Calculated properties

[PBEsol] vacancy-ordered double perovskite Cs2SnBr6: V/N = 35.1 Å³/atom
[r2SCAN] SrTl (Pm-3m): V/N = 33.7 Å³/atom [experiment: volume = 32.58 Å³/atom (diffraction)]
[PET-OMAD-S (machine-learned potential)] Ca3PbSe4 (Pm-3m, cubic): V/N = 26.2 Å³/atom
[rev-vdW-DF2] D022 TiAl3: V/N = 15.8 Å³/atom
[PBEsol] TaCo2Al (P4/mmm, tetragonal): V/N = 12.5 Å³/atom
[rev-vdW-DF2] graphite (C) (P63/mmc, hexagonal), -1.5% strain applied along the [11-20] axis: V/N = 8.6 Å³/atom [experiment: unstrained C (P63/mmc): volume = 8.82 Å³/atom (diffraction)]
[LDA] Sr2MoWO8 (I-4, tetragonal): V/N = 13.9 Å³/atom
[PBEsol] wurtzite AlN: V/N = 10.5 Å³/atom [experiment: volume = 10.43 Å³/atom (diffraction)]
[PET-OMat-S+D3(BJ) (machine-learned potential)] ScAuGe (F-43m, cubic): V/N = 20.0 Å³/atom [experiment: ScAuGe (P63mc): volume = 18.34 Å³/atom (diffraction)]
[PET-MAD-S 1.6 (machine-learned potential)] hexagonal La2O3 (P-3m1, trigonal), +0.5% strain applied along the [11-20] axis: V/N = 16.3 Å³/atom [experiment: unstrained La2O3 (Ia-3): volume = 18.62 Å³/atom (diffraction)]
[r2SCAN] CdAuSn (P63/mmc, hexagonal): V/N = 22.1 Å³/atom
[PBEsol] HgCdTe2 (P-4m2): V/N = 34.4 Å³/atom
[PBE] Ta (Im-3m): V/N = 18.3 Å³/atom [experiment: volume = 18.06 Å³/atom (diffraction)]
[PBE+D3(BJ)] ordered AlP0.5Sb0.5 (P-4m2, tetragonal), +2% strain applied along the [100] axis: V/N = 24.5 Å³/atom
[PET-MAD-S 1.6 (machine-learned potential)] zinc-blende ZnS (F-43m, cubic), +1% strain applied along the [111] axis: V/N = 19.7 Å³/atom [experiment: unstrained ZnS (F-43m): volume = 19.09 Å³/atom (diffraction)]
[PET-OMAD-S (machine-learned potential)] rock-salt KCl (Fm-3m), at 2 GPa: V/N = 27.8 Å³/atom [experiment: KCl (Fm-3m) at ambient pressure: volume = 30.94 Å³/atom (diffraction)]
[PBEsol] HfZrAlN3 (I4mm, tetragonal): V/N = 10.7 Å³/atom
[PBE] ordered Sn0.25Ge0.75O2 (Immm, orthorhombic): V/N = 10.5 Å³/atom
[BLYP] ScInGaN3 (P3m1): V/N = 12.1 Å³/atom
[PBEsol] Ta3TiC4 (I4/mmm, tetragonal): V/N = 10.7 Å³/atom
[LDA] chalcopyrite MgGeP2: V/N = 21.4 Å³/atom
[PBEsol] HfNiGe (F-43m): V/N = 16.1 Å³/atom
[PBEsol] NaNCO (R3m, rhombohedral), +0.75% (0001) biaxial strain: V/N = 14.4 Å³/atom [experiment: unstrained NaNCO (R3m): volume = 13.93 Å³/atom (diffraction)]
[r2SCAN+D3(BJ)] LiZnP (F-43m): V/N = 15.1 Å³/atom [experiment: volume = 16.08 Å³/atom (diffraction)]
[PBE] tetragonal NiZn: V/N = 12.0 Å³/atom [experiment: volume = 12.19 Å³/atom (diffraction)]
[PET-OMat-S (machine-learned potential)] Li2CuGe (F-43m, cubic): V/N = 13.2 Å³/atom
[PBE+D3(BJ)] CaGa (Cmcm, orthorhombic): V/N = 24.7 Å³/atom
[PW91] RuCuAl2 (P4/mmm): V/N = 13.5 Å³/atom
[PBEsol] alpha-Zr (P63/mmc), at 1.5 GPa: V/N = 22.2 Å³/atom [experiment: Zr (P63/mmc) at ambient pressure: volume = 23.28 Å³/atom (diffraction)]
[PBEsol] Zr2CN (P4/mmm, tetragonal), periodic 1/1 multilayer: V/N = 12.3 Å³/atom
[LDA] D022-TiGa3: V/N = 14.8 Å³/atom [experiment: volume = 15.67 Å³/atom (diffraction)]
[PET-OMAD-S (machine-learned potential)] fluorite CdF2 (Fm-3m): V/N = 13.1 Å³/atom [experiment: volume = 13.03 Å³/atom (diffraction)]